- LiScPd2 (Fm-3m): DFT-r2SCAN heat of formation -0.72 eV atom⁻¹
- Cu$_{3}$HfTe$_{3}$I (R3m, no. 160): r2SCAN+rVV10 heat of formation -0.42 eV atom⁻¹
- TlAgTeCl6 (P312): r2SCAN+rVV10 density ρ 3.97 g/cm^3, ΔE vs. competing phases 49 meV per atom, E$_{coh}$ 2.61 eV atom⁻¹
- CuFeCl$_{4}$ (P$\bar{4}$2c, no. 112): DFT-PBE volume per atom 27.2 Å³/atom
- Th (Fm$\bar{3}$m, no. 225), spin polarization neglected: DFT-r2SCAN heat of formation 0.00 eV atom⁻¹
- FeRh$_{2}$Zn (Fm$\bar{3}$m, no. 225): DFT-r2SCAN calculated E$_{g}$ 0.00 eV
- ScRhAl (P-62m): DFT-r2SCAN volume per atom 17.0 Å³/atom
- LuB$_{3}$O$_{6}$ (Pca2$_{1}$, no. 29): DFT-r2SCAN calculated minimum direct band gap 6.52 eV
- PrCoGe (P4/nmm, no. 129): DFT-r2SCAN (remark: 4f moments left out) total magnetic moment per atom 0.00 Bohr magnetons per atom
- Ba$_{2}$TiTaO$_{6}$ (Fm$\bar{3}$m, no. 225), double counting: following, kelvin: 600: PBEsol+DMFT at 600 K proportion of states on the magnetic ions at the poorer edge of the DMFT band gap, defined as 0 if the gap is absent or set by a broad band 0.0 %
- MoRuGe (Pnma): DFT-r2SCAN volume per atom 14.8 Å³/atom
- Fe6ZnGa (P4/mmm): DFT-r2SCAN density ρ 8.07 g/cm^3, ΔE vs. competing phases 16 meV per atom, E$_{coh}$ 4.09 eV atom⁻¹, density of states at the Fermi level 0.44 per eV per atom
- MnV$_{2}$O$_{7}$ (P6$_{3}$/m, no. 176): r2SCAN+U volume per atom 15.1 Å³/atom
- FeHPO4·H2O (P21): r2SCAN+U largest site-resolved magnetic moment 3.45 Bohr magnetons, J$_{s}$ 0.00 T, magnetic energy difference ΔE = E$_{other}$ − E$_{FM}$ (lowest-energy other order) -7 meV per magnetic atom
- Ta2WOs3Si3 (Ima2): DFT-PBE volume per atom 14.7 Å³/atom
- Mg$_{8}$O$_{7}$(OH)$_{2}$ (P$\bar{1}$, no. 2): r2SCAN+rVV10 heat of formation -2.69 eV atom⁻¹
- LiScS2 (R-3m): the RPA on the volume (on PBEsol's orbitals) volume in the random-phase approximation 17.62 Å³/atom
- LiBeAs (P63/mmc): r2SCAN+rVV10 density ρ 3.26 g/cm^3, E$_{coh}$ 3.40 eV atom⁻¹; vs experiment: LiBeAs (ZrSiS type, P4/nmm): density = 3.41 g/cm³ (single crystal)
- CaCO$_{3}$ (R3m, no. 160): DFT-HSE06 calculated E$_{g}$ 6.14 eV
- Mg3Ti4Mo2N9 (I41/a): DFT-r2SCAN volume per atom 9.7 Å³/atom
- AgFeO$_{3}$ (R$\bar{3}$c, no. 167): DFT-r2SCAN density ρ 6.82 g/cm^3, E$_{coh}$ 3.94 eV atom⁻¹, density of states at the Fermi level 0.71 per eV per atom
- K$_{2}$MnNb$_{6}$Cl$_{18}$ (R$\bar{3}$, no. 148): r2SCAN+U density ρ 3.54 g/cm^3, ΔE vs. competing phases -3 meV per atom
- B2 GdCu: DFT-r2SCAN shear modulus μ 35 GPa, E-modulus 90 GPa
- AgHgVO$_{4}$ (C2, no. 5): DFT-r2SCAN density ρ 7.08 g/cm^3, ΔE vs. competing phases 18 meV per atom, E$_{coh}$ 4.19 eV atom⁻¹
- LaAsTe (Pnma): DFT-PBE volume per atom 28.9 Å³/atom; vs experiment: volume = 28.05 Å³/atom (153 K, diffraction)
- LiPbBr$_{3}$ (R3c, no. 161), gap: HSE06, wavelength: 589, thickness: 500: HSE06 (with PBE's spin-orbit coupling added) calculated offset of the smallest direct gap above the band gap in the presence of spin-orbit interaction 0.07 eV
- V$_{2}$MoO$_{8}$ (P$\bar{3}$m1, no. 164): r2SCAN+rVV10 volume per atom 13.3 Å³/atom; vs experiment: V2MoO8 (Cmm2): volume = 13.18 Å³/atom (diffraction)
- NaPaF$_{6}$ (P4$_{2}$/m, no. 84): DFT-r2SCAN total magnetic moment per atom 0.00 Bohr magnetons per atom
- KCdAs (P4/nmm, no. 129): DFT-r2SCAN density ρ 4.54 g/cm^3, ΔE vs. competing phases -102 meV per atom, E$_{coh}$ 2.16 eV atom⁻¹
- Mo2ReB3 (Cmcm): DFT-PBE density ρ 11.04 g/cm^3, ΔE vs. competing phases 85 meV per atom, E$_{coh}$ 6.91 eV atom⁻¹, density of states at the Fermi level 0.45 per eV per atom
- BaLaCrO$_{4}$ (I4mm, no. 107): r2SCAN+U heat of formation -3.11 eV atom⁻¹
- LiFeO$_{2}$ (I$\bar{4}$2d, no. 122): DFT-PBE total magnetic moment per atom 0.00 Bohr magnetons per atom